Computed values

Q: What does optB86b-vdW give for VCo3 (P63/mmc)?
A: The μ_spin(V) is 0.00 μ_B and the μ_spin(Co) is 0.00 μ_B.

Q: What does r2SCAN0 give for CoPS3 (cobalt thiophosphate) (C2/m)?
A: The calculated bandgap energy is 4.17 eV.

Task: estimate the HSEsol result for scheelite-type barium molybdate(VI) (I41/a).
Answer: second-order elastic constant C33 88.9 GPa, second-order elastic constant C44 29.5 GPa and second-order elastic constant C66 36.5 GPa

Q: What does DD-r2SCANH with spin-orbit coupling give for wurtzite-stannite Cu2CdSiS4 (on the r2SCAN structure)?
A: The calculated bandgap energy is 2.51 eV.
Experimentally, it has a band gap of 2.45 eV (orthorhombic).

Task: estimate the PBE0 result for zero-dimensional perovskite Cs4PbBr6 (R-3c) (remark: the highest polar mode's).
Answer: transverse optical phonon frequency at the Γ point 100 cm^-1

Q: What does DFT-r2SCAN give for U3Si (triuranium silicide) (I4/mcm)?
A: The magnetic moment is 0.43 μB/atom.

Task: estimate the r2SCAN0 result for Ag7AsS6 (P213).
Answer: calculated bandgap energy 2.51 eV

Q: What does optB86b-vdW give for rutile-type ruthenia?
A: The μ_spin(Ru) is 0.00 μ_B.

Task: estimate the r2SCAN-L result for MnP-type iridium monosilicide.
Answer: formation energy -0.61 eV per atom
Experimentally, IrSi (Pnma) has a formation enthalpy of -134 kJ/mol (298 K).

Q: What does HSEsol give for the scandium silicide Sc5Si3 (P63/mcm)?
A: The a-axis length is 7.819 Å and the lattice parameter c is 5.772 Å.
Measurements on it find a = 7.861, c = 5.812 Å (cell quoted from ICSD entry 23932).

Q: What does LAK give for hexagonal yttrium monoaluminate?
A: The formation energy is -3.49 eV per atom.
In the lab, YAlO3 (perovskite, Pnma) shows a formation enthalpy of -3.7589 eV/atom (298 K).

Task: estimate the PBE0 result for CdCl2 (R-3m) (remark: the highest of several in any direction).
Answer: longitudinal-optical (LO) phonon frequency at the Brillouin zone center 231 cm^-1

Task: estimate the r2SCAN-L result for chalcopyrite silver aluminium diselenide.
Answer: formation energy -0.70 eV per atom

Q: What does revPBE give for CsCl-type PdAl?
A: The formation energy is -0.85 eV per atom.
Experimentally, PdAl (phase not stated) has a formation enthalpy of -180 kJ/mol.

Q: What does SCAN give for Sr-åkermanite (distrontium magnesium disilicate)?
A: The formation energy is -3.26 eV per atom.
When it is measured, the formation enthalpy is -921.74 kcal/mol (298 K).

Task: estimate the r2SCAN+D4 result for NaCl-type gadolinium(III) nitride.
Answer: volume per atom 15.2 A^3/atom
Experimentally, GdN (Fm-3m) has a volume of 15.62 Å³/atom (diffraction).

Task: estimate the PBE0 result for CeWO4Cl (Pc) (on the r2SCAN+U structure).
Answer: calculated direct band gap 3.68 eV

Q: What does BLYP give for EuWO4 (I41/a)?
A: The volume per atom is 15.2 A^3/atom.

Task: estimate the PBE+D3 result for Mn3O4 (manganomanganic oxide) (I41/amd) (remark: D3 may have made this false).
Answer: incompressibility 127 GPa
Experiment gives it a bulk modulus of 137 GPa (hausmannite, powder, isothermal, pressure derivative assumed 4, static compression).

Q: What does r2SCAN, corrected for spin-orbit coupling give for Ga2Sn2S5 (Pna21)?
A: The formation energy is -0.68 eV per atom.

Q: What does HSE06+D3 give for orthorhombic lithium indium disulfide?
A: The volume per atom is 21.6 A^3/atom.
In the lab, it shows a volume of 22.43 Å³/atom (diffraction).

Q: What does optB86b-vdW give for wulfenite (PbMoO4) (I41/a)?
A: The polycrystalline shear modulus G is 26.8 GPa, the Young's modulus (isotropic average) is 71.7 GPa, the polycrystalline Poisson's ratio ν is 0.338, the second-order elastic constant C11 is 112 GPa, the second-order elastic constant C12 is 68.8 GPa and the second-order elastic constant C13 is 53.2 GPa.
In experiments on it, the shear modulus is 25.05 GPa (298 K, Hill average from single-crystal elastic constants, ultrasonic pulse), the Young's modulus is 66 GPa, the Poisson's ratio is 0.348 (298 K, Hill average from single-crystal elastic constants, ultrasonic pulse), the C11 is 109 GPa (ultrasound velocities), the C12 is 68 GPa (ultrasound velocities) and the C13 is 52 GPa (single crystal).

Q: What does DFT-HSE06 give for MoBr3 (molybdenum(III) bromide) (Pmmn)?
A: The μ_spin(Mo) is 2.06 μ_B.

Task: estimate the r2SCAN+D4 result for monoclinic nickel diphosphide.
Answer: volume per atom 14.5 A^3/atom
In experiments on it, the volume is 14.50 Å³/atom (diffraction).